Calculated properties

1. ZnGa2S4 (space group P-42m): PET-OMAD-S (machine-learned potential) enthalpy of formation -0.8 eV atom⁻¹
2. Ag2SiSSe2 (space group Cmc21, no. 36): LAK (remark: doubtful: it includes the strain energy of another functional's geometry) enthalpy of formation -0.4 eV atom⁻¹
3. Al3Zr2 (space group Fdd2, no. 43): BEEF-vdW enthalpy of formation -0.5 eV atom⁻¹ [experiment: formation enthalpy = -298 kJ/mol (orthorhombic Al3Zr2 type (oF40), 298 K, solution calorimetry in liquid Al)]
4. AlRe4W (space group F-43m, no. 216): rMS-RPBEl (remark: doubtful: it includes the strain energy of another functional's geometry) enthalpy of formation 0.3 eV atom⁻¹
5. AlSbGa2Se4Te2 (space group R3m, no. 160), (2,2) superlattice: r²SCAN+D3(BJ) enthalpy of formation -0.5 eV atom⁻¹
6. Mo2CaSrO8 (space group P-1, no. 2), (2,2) superlattice: PBEsol enthalpy of formation -2.6 eV atom⁻¹
7. A15 Nb3Ge (space group Pm-3n): PET-OMat-S (machine-learned potential) enthalpy of formation -0.3 eV atom⁻¹
8. CoFeSrP2 (space group I-4m2, no. 119): r2SCAN enthalpy of formation -0.8 eV atom⁻¹
9. CuZr2AsP (space group P3m1, no. 156), (2,2) superlattice: r2SCAN enthalpy of formation -1.0 eV atom⁻¹
10. ZnGePSb (space group Cc, no. 9): LDA (remark: doubtful: it includes the strain energy of another functional's geometry) enthalpy of formation -0.1 eV atom⁻¹
11. Bi2TaNbO8 (space group P-1), 2 + 2 superlattice: MACE-MPA-0 (machine-learned potential) enthalpy of formation -2.3 eV atom⁻¹
12. CsRbKCu3AsP (space group R3m), 1 + 1 superlattice: r2SCAN enthalpy of formation -0.3 eV atom⁻¹
13. RhCaSiN (space group P4/nmm, no. 129): PET-OMat-S (machine-learned potential) enthalpy of formation -1.1 eV atom⁻¹
14. PdNiSc2 (space group P4/mmm, no. 123), (1,1) superlattice: SevenNet-l3i5 (machine-learned potential) enthalpy of formation -0.7 eV atom⁻¹
15. Ni2YSiGe (space group P4/nmm, no. 129), (1,1) superlattice: HSE06 enthalpy of formation -0.8 eV atom⁻¹
16. Li2SrO2 (space group I41/amd, no. 141): PBEsol enthalpy of formation -2.1 eV atom⁻¹
17. Zr3Ta3AlIr (space group R3), 1 + 1 superlattice: WC (remark: doubtful: it includes the strain energy of another functional's geometry) enthalpy of formation -0.3 eV atom⁻¹
18. Ag2Cs3I (space group P4/mmm, no. 123): PBEsol+D3(BJ) (remark: doubtful: it includes the strain energy of another functional's geometry) enthalpy of formation -0.4 eV atom⁻¹
19. RhCuCo4Ti2 (space group P4/mmm, no. 123), (2,2) superlattice: PBEsol enthalpy of formation -0.3 eV atom⁻¹
20. wurtzite-derived Mg2PN3: PBEsol enthalpy of formation -1.1 eV atom⁻¹
21. ordered InSe0.5S0.5 (space group P2/m, no. 10), (1,1) superlattice: r2SCAN enthalpy of formation -0.7 eV atom⁻¹
22. PtNbSe3Te (space group P3m1, no. 156): WC (remark: doubtful: it includes the strain energy of another functional's geometry) enthalpy of formation -0.5 eV atom⁻¹
23. ZnTi3 (space group Pm-3m, no. 221): HSE06 (remark: doubtful: it includes the strain energy of another functional's geometry) enthalpy of formation 0.0 eV atom⁻¹
24. MnP-type PdGe: PET-OMat-S (machine-learned potential) enthalpy of formation -0.4 eV atom⁻¹
25. Ti2Ni3 (space group I4/mmm): PBEsol enthalpy of formation -0.4 eV atom⁻¹
26. LuLaCa4Ge2N2 (space group P4/mmm, no. 123), (1,1) superlattice: r2SCAN enthalpy of formation -1.1 eV atom⁻¹
27. ScLuSe2 (space group P-3m1, no. 164), (4,4) superlattice: PET-MAD-S 1.6 (machine-learned potential) enthalpy of formation -1.8 eV atom⁻¹
28. CoPtO2 (space group R-3m, no. 166): WC (remark: doubtful: it includes the strain energy of another functional's geometry) enthalpy of formation -0.9 eV atom⁻¹
29. TaRhCuPt3 (space group R3m): PBEsol enthalpy of formation -0.2 eV atom⁻¹
30. BaSrHgSn (space group P4/mmm), 1 + 1 superlattice: r2SCAN enthalpy of formation -0.7 eV atom⁻¹
31. B11 AuTi (space group P4/nmm, no. 129): MACE-MPA-0 (machine-learned potential) enthalpy of formation -0.4 eV atom⁻¹
32. Cu4Ge2Se3S3 (space group Pmm2, no. 25), (1,1) superlattice: vdW-DF (remark: doubtful: it includes the strain energy of another functional's geometry) enthalpy of formation -0.3 eV atom⁻¹